First-principles data

Formula	Space group	Case	Functional	Remark	Result	lab value
CaV2O6	C2/m	-	DFT (PBEsol)	-	εs 11.3	static permittivity 10.2 (powder, microwave dielectric measurement)
RuRhPt4Al6	I4/mmm	-	vdW-DF3-opt1	-	heat of formation -0.94 eV per atom	-
Fe2Ga2S5	P-3m1	+2.4% axial strain in the [11-20] direction	r²SCAN+rVV10	not the ground state; without LO-TO splitting	top zone-centre optical mode 439 cm^-1	-
LiMgAs	F-43m	-	MS-PBEl	-	average volume per atom 19.9 Å³/atom	-
AgPN2	I-42d	external pressure of 16 GPa	BLYP	without LO-TO splitting	top zone-centre optical mode 1098 cm^-1	-
Al4Se4BrClI2	P1	-	r²SCAN+D3(BJ)	-	calculated density 3.629 g/cm^3; average nearest-neighbor distance 2.356 Å; cell length a 7.630 Å; lattice parameter b 7.716 Å; length of lattice vector c 7.944 Å; ⟨dNN⟩ (Se site, 3-fold coordination) 2.442 Å	-
Nb2MoCu	P4/mmm	-	r²SCAN-L	-	N(E) within ~0.2 eV of EF 0.846 states/eV per atom; mean Fermi speed 3.317 10⁵ m/s	-
Hg4ZnS5	I-4m2	+0.5% axial strain in the [100] direction	PET-OMAD-S (machine-learned potential)	-	lowest optical-branch frequency at the BZ center (negative for an imaginary mode) 14.88 cm^-1	-
GaBP2	P3m1	-3% biaxial strain in the (0001) plane	HSE06 hybrid DFT	-	theoretical band gap 0.53 eV	-
ScGe2SbSeS4	Cm	-	HSE12+SOC	-	theoretical band gap 1.81 eV	-
CdMg2STe2	C222	-	DD-r²SCANH	-	theoretical band gap 1.89 eV	-
ZrPt3S8	P-3m1	-	DFT-LDA	-	electron effective mass m* 0.58 m_0	-
KHBr2	R-3m	-1.2% uniaxial strain along [1-100]	DFT-LDA	-	theoretical band gap 4.26 eV	-
CaAgRhH6	F-43m	-	PBEsol+DMFT	-	theoretical band gap 2.11 eV	-
Ag2InGaO4	Pnnm	-	r2SCAN meta-GGA	-	heat of formation -1.31 eV per atom	-
Ba4AsBr2Cl3	Imm2	-	DFT (PBEsol)	-	incompressibility 23 GPa	-
Ra2AuInO4	P4/mmm	+0.75% equibiaxial strain in (110)	B3PW91	doubtful: the step to a band edge, which was taken from another method's bands, may not hold here	theoretical band gap 2.95 eV	-
tetragonal yttrium orthoniobate	-	-1.5% axial strain in the [001] direction	r²SCAN+D3(BJ)	-	average volume per atom 12.1 Å³/atom	unstrained YNbO4 (C2/c): volume 12.22 Å³/atom (diffraction)
Mg2Sc2Co	I4/mmm	-	PBEsol+SOC	-	N(E) within ~0.4 eV of EF 0.640 states/eV per atom; largest single-site spin moment (m_max) 0.790 μB; maximum absolute local orbital moment 0.042 μB	-
monoclinic zinc molybdenum oxide	-	-	r2SCAN meta-GGA	without LO-TO splitting	top zone-centre optical mode 879 cm^-1	highest zone-centre phonon 878 cm⁻¹ (powder, FT-Raman)
Sn3GeSe4	Cm	-	HSE06 hybrid DFT	-	theoretical band gap 1.41 eV	-
HfTaAsP	P63mc	-	vdW-DF3-opt1	-	N(E) within ~0.2 eV of EF 0.402 states/eV per atom	-
InGaTe3	Cmc21	-	BEEF-vdW	-	heat of formation -0.28 eV per atom	-
Al3BNP3	Cm	at 2 GPa	optB88-vdW	-	theoretical band gap 0.37 eV	-